r2SCAN+U run on cubic BaMnF3 (space group Pm-3m) finished: volume = 17.3 Å³ per atom
r2SCAN+rVV10 run on Fr2Ac3SbPo4 (space group R-3m) finished: volume = 46.8 Å³ per atom
HSEsol run on K3W2Cl9 (space group P63/m) finished: volume = 25.7 Å³ per atom [observed: volume 25.86 Å³/atom (diffraction)]
r2SCAN+U run on monoclinic Cs2FeO(PO4) (space group Cc) finished: volume = 19.3 Å³ per atom
r2SCAN run on cubic Na2InBi (space group Fm-3m) finished: volume = 27.5 Å³ per atom
r2SCAN+rVV10 run on Sb (space group Cccm) finished: volume = 31.7 Å³ per atom [observed: Sb (R-3m): volume 30.20 Å³/atom (diffraction)]
r2SCAN+rVV10 run on monoclinic Ca3B2O4F4 (space group C2) finished: volume = 11.9 Å³ per atom
r2SCAN run on tetragonal FrAtBr (space group P4mm) finished: volume = 57.9 Å³ per atom